Compound & Space group & System & Method & Result & experiment \\
\hline
Co$_2$SbAs$_3$ & P$\bar{1}$ & - & DFT (PBE) & density 7.63 g/cm³; energy above competing phases 22 meV/atom; cohesive energy 3.88 eV/atom; states at Fermi level 0.04 per eV per atom & - \\
Mg$_2$Y$_3$N$_4$Cl & R$\bar{3}$m & - & DFT (r2SCAN) & formation energy -1.71 eV per atom & - \\
Fr2AgBi & Cmcm & - & r2SCANh & volume 46.5 Å³ per atom & - \\
Lu$_2$TeO$_6$ & P$\bar{3}$1c & - & hybrid DFT (HSE06) & computed least direct gap 5.04 eV; density 8.08 g/cm³; energy above competing phases 96 meV/atom & - \\
VCrO$_4$ & Cmmm & - & DFT (PBE) & density 4.72 g/cm³; energy above competing phases 65 meV/atom; cohesive energy 5.80 eV/atom; states at Fermi level 0.34 per eV per atom & - \\
Sr4ThRu3O12 & P21/c & - & DFT (r2SCAN) & net magnetic moment 0.30 μB per atom & - \\
MnCoO$_2$ & Pna2$_1$ & transition: Curie & r2SCAN+U fit to orders & Curie-Weiss temperature by the fit to orders -692 K & - \\
TlBiSe2 & R-3m & - & HSEsol & formation energy -0.45 eV per atom & - \\
IrBaP & P2$_1$3 & - & hybrid DFT (HSE06) & computed band gap 0.00 eV & - \\
B$_{14}$Se$_5$ & P1 & - & r2SCAN+rVV10 & volume 11.9 Å³ per atom & - \\
ThSCl$_2$ & Pnma & spin-unpolarized & r2SCAN+D4 & density 5.77 g/cm³ & - \\
MgMoN2 & P63/mmc & - & DFT (PBE) & volume 9.8 Å³ per atom & volume = 9.68 Å³/atom (298 K, diffraction) \\